First-principles data

formula	space group	system	functional	remark	result	measured
Sc3Ir2CoSn3	P-62m	Nb substituting for Sc, 1 in 9	r2SCAN+rVV10	doubtful	D(E) averaged from about 0.4 eV below to about 0.4 eV above EF 0.346 states/eV per atom; total magnetic moment per cell 1.129 μB; maximum local spin moment 0.713 μB	-
Fe3Al2Si3	No. 2	Fe-site Pd (Pd_Fe) (8-fold site), 1 in 12	DFT-PBEsol	-	substitution energy 1.0 eV	-
MgCd3TeSe3	No. 160	-	SCAN	-	atomic volume 29 Å³ per atom	-
Hf4C2SbTe	P-6m2	N substituting for C, 1 in 8	DFT-r2SCAN	-	substitution energy -0.9 eV	-
La2PdCu(010) surface	No. 38	5.9 Å film	DFT-r2SCAN	-	specific surface energy 1.0 J/m^2	-
FrZnI3	No. 36	-	DFT-HSE06	-	computed E_gap 4.2 eV	-
Y2Sc4Ge3O2	No. 139	neutral O vacancy (V_O), 33-atom cell, from the pure elements	DFT-PBEsol	-	ΔEf 6.7 eV	-
Ti8Ta	I4/mmm	(110) surface, 18.4 Å film	vdW-DF-C09	doubtful: it includes the strain energy of another functional's geometry	specific surface energy 2.1 J/m^2	-
LaAg2Al2(100) surface	No. 139	9.0 Å film	HSE12s	-	computed E_gap 0.0 eV	-
Ti2Pt2Pd(100) surface	No. 127	7.3 Å film	rMS-RPBEl	doubtful: it includes the strain energy of another functional's geometry	specific surface energy 2.2 J/m^2	-
Cd3Zn2S5(100) surface	No. 5	17.9 Å film	DFT (LDA)	-	electron affinity χ 5.1 eV	-
NbVMo2(110) surface	No. 225	6.6 Å film	DFT-HSE06	doubtful: it includes the strain energy of another functional's geometry	specific surface energy 3.1 J/m^2	-
InGa5N6	No. 5	-	PET-OMat-S+D3(BJ) (machine-learned potential)	-	atomic volume 12 Å³ per atom	-
BaScIrO6(11-20) surface	No. 149	5.3 Å film	DFT-PBEsol	-	computed Eg (direct) 0.756 eV	-
β-vanadium pentoxide	-	vanadium-site Gd (Gd_V) (9-fold site), 1 in 8	HSE06+D3(BJ)	doubtful: it includes the strain energy of another functional's geometry	substitution energy -0.7 eV	-
CaCoGa4	No. 11	-	HISS	-	D(E) averaged from about 0.4 eV below to about 0.4 eV above EF 0.361 states/eV per atom	-
vacancy-ordered double perovskite cesium hexabromostannate	No. 225	-	DFT-PBEsol	-	crystal density 4.547 g/cm³; mean nearest-neighbour distance 2.890 Å; a 10.81 Å; Cs–neighbour distance averaged over the 12 closest atoms 3.822 Å	a = 10.77 Å (powder, diffraction)
ScIn4N5	No. 87	-	DFT-r2SCAN	-	atomic volume 12 Å³ per atom	-
CsKNiC4N4	No. 15	neutral N vacancy (V_N) (site 1 of 2), 44-atom cell	PBEsol+U	-	total magnetic moment per cell 0.999 μB; maximum local spin moment 0.301 μB	-
Mg3Pd2Ag3(10-10) surface	No. 189	6.3 Å film	r2SCAN+SOC	doubtful: it includes the strain energy of another functional's geometry	specific surface energy 1.3 J/m^2	-
ω-tungsten diboride	-	B-site F (F_B) (site 3 of 3), 1 in 32	DFT-r2SCAN	-	D(E) averaged from about 0.4 eV below to about 0.4 eV above EF 0.248 states/eV per atom	-
Pt3NiS8	No. 166	-	r2SCAN+rVV10	doubtful: it includes the strain energy of another functional's geometry	enthalpy of formation -0.5 eV/atom	-
HfWTi2O8	No. 21	-	DFT-HSE06	-	D(E) averaged from about 0.4 eV below to about 0.4 eV above EF 0.109 states/eV per atom; spin polarisation of the electronic states near the Fermi level 99.26 %; maximum local spin moment 0.580 μB	-
KCuCl2	-	(11-20)-cut slab, about 10 Å thick (on the ordered crystal's own axes), with Cs for the outermost K	HISS	-	ionization potential 6.6 eV	-
LaHfGe3(11-20) surface	No. 194	6.4 Å film	PET-MAD-S 1.6 (machine-learned potential)	-	specific surface energy 1.3 J/m^2	-
SrNi2TeO6	No. 146	neutral Te vacancy (V_Te), 40-atom cell, from the pure elements	DFT-PBEsol	doubtful: a label or description may not fit the structure that was computed	ΔEf 2.5 eV	-
Sr6SeTe5(010) surface	No. 12	20.8 Å film	DFT-HSE06	-	mean nearest-neighbour distance 3.229 Å; slab thickness between the outermost nuclei 18.89 Å; shortest interatomic distance 3.056 Å	-
HgZn3S3Te(11-20) surface	No. 156	10.0 Å film	r2SCAN+SOC	doubtful: it includes the strain energy of another functional's geometry	specific surface energy 0.2 J/m^2	-
LaZnAs2(100) surface	No. 129	6.1 Å film	DFT-HSE06	-	D(E) averaged from about 0.2 eV below to about 0.2 eV above EF 0.266 states/eV per atom	-
Cu6Zn5Al(010) surface	No. 65	12.6 Å film	SOGGA	-	D(E) averaged from about 0.2 eV below to about 0.2 eV above EF 0.296 states/eV per atom	-
Cu4TiGeSe6	No. 8	-	DFT (LDA)	doubtful: it includes the strain energy of another functional's geometry	enthalpy of formation -0.4 eV/atom	-
InAl3P2Sb2	No. 156	neutral Al vacancy (V_Al) (next to 4 Sb), 32-atom cell	DFT-HSE06	doubtful	total magnetic moment per cell 0.500 μB; maximum local spin moment 0.062 μB	-